Sn4SiGe3 [P3m1]; GFN1-xTB (tight binding); average volume per atom 28 Å3/atom
CsRbPbBrI5 [Imm2, No. 44]; GGA-PBEsol; average volume per atom 42 Å3/atom
Na2La2Mn3O10 [I4/mmm, No. 139]; PBE+U; average volume per atom 12 Å3/atom
BiSb3Se2Te4 [Imm2], at 1.5 GPa; r²SCAN; average volume per atom 30 Å3/atom
YLuF6 [P2/m, No. 10]; r²SCAN; average volume per atom 14 Å3/atom
Li2TiO3 [Immm]; GGA-PBE; average volume per atom 9 Å3/atom; vs lab value: Li2TiO3 (C2/c): volume = 8.86 Å³/atom (diffraction)
NbWCo4 [P-6m2, No. 187]; r²SCAN; average volume per atom 12 Å3/atom
InGaAl2P4 [P-42m, No. 111]; GGA-PBE; average volume per atom 22 Å3/atom
rhombohedral antimony; GGA-PBE; average volume per atom 32 Å3/atom; vs lab value: volume = 29.99 Å³/atom (78 K, diffraction)
Zn2SSe [P3m1, No. 156]; GGA-PBEsol; average volume per atom 21 Å3/atom
Zn4TeSe3 [P-43m, No. 215], at 8 GPa; r2SCAN+D3(BJ); average volume per atom 21 Å3/atom
InGa4P3As2 [R3m, No. 160]; LDA; average volume per atom 22 Å3/atom
Cd2Zn6SeS5Te2 [Cmm2], -1% biaxial strain in the (001) plane; GGA-PBE; average volume per atom 24 Å3/atom
Ca3SiSe [Imma, No. 74]; MACE-MPA-0+D3(BJ) (machine-learned potential); average volume per atom 29 Å3/atom
Fe5Co2PdNi2 [P4/mmm, No. 123], at 6 GPa; GGA-PBE; average volume per atom 12 Å3/atom
Ag2Nb3S6Te [Amm2, No. 38]; WC; average volume per atom 19 Å3/atom